[PBE] Zr2TiSiO8 (Cmmm): lattice parameter a = 6.557 Å, length of lattice vector b = 6.649 Å, length of lattice vector c = 6.142 Å, theoretical density = 4.792 g/cm^3, average nearest-neighbor distance ⟨d_NN⟩ = 1.903 Å, shortest bond length from Si to its first coordination sphere = 1.826 Å
[PBE] InAgAsCl (I2_12_12_1), under biaxial strain of +1% in the (001) plane: lattice parameter a = 6.337 Å, length of lattice vector b = 6.779 Å, length of lattice vector c = 11.20 Å, theoretical density = 4.596 g/cm^3, average nearest-neighbor distance ⟨d_NN⟩ = 2.596 Å, shortest bond length from Ag to its first coordination sphere = 2.542 Å
[PBE] paraelectric NbLiO3 (R-3c): lattice parameter a = 5.222 Å, length of lattice vector c = 13.78 Å, theoretical density = 4.525 g/cm^3, average nearest-neighbor distance ⟨d_NN⟩ = 1.989 Å, shortest bond length from Li to its first coordination sphere = 1.988 Å, longest center-to-vertex distance in the Li coordination polyhedron = 1.988 Å [observed: a = 5.138, c = 13.499 Å (diffraction); NbLiO3 (trigonal 3m, R3c): density 4.64 g/cm³ (single crystal)]
[PBE+U] V2Ba2O7 (Cmcm): lattice parameter a = 3.874 Å, length of lattice vector b = 26.41 Å, length of lattice vector c = 5.819 Å
[PBE] GaNi2Fe3La (P6_3/mmc): lattice parameter a = 4.902 Å, length of lattice vector c = 19.95 Å
[PBE] Li2TaNbO6 (R3), -1.2% biaxial strain in the (0001) plane: lattice parameter a = 5.187 Å, length of lattice vector c = 14.51 Å, theoretical density = 5.656 g/cm^3, average nearest-neighbor distance ⟨d_NN⟩ = 1.949 Å, shortest bond length from Li to its first coordination sphere = 2.110 Å, longest center-to-vertex distance in the Li coordination polyhedron = 2.316 Å
[rev-vdW-DF2] FeI2 (P-3m1), under biaxial strain of +3% in the (0001) plane: lattice parameter a = 4.077 Å, length of lattice vector c = 6.497 Å, theoretical density = 5.497 g/cm^3, average nearest-neighbor distance ⟨d_NN⟩ = 2.833 Å, shortest bond length from I to its first coordination sphere = 2.833 Å, longest center-to-vertex distance in the I coordination polyhedron = 2.833 Å [observed: unstrained FeI2 (CdI2 type, P-3m1): a = 4.04, c = 6.75 Å; unstrained FeI2 (P-3m1): density 5.315 g/cm³]
[PBEsol] PbZnSe2 (R3m), at 3 GPa: lattice parameter a = 3.962 Å, length of lattice vector c = 23.96 Å, theoretical density = 6.585 g/cm^3, average nearest-neighbor distance ⟨d_NN⟩ = 2.514 Å, shortest bond length from Pb to its first coordination sphere = 2.786 Å, longest center-to-vertex distance in the Pb coordination polyhedron = 2.786 Å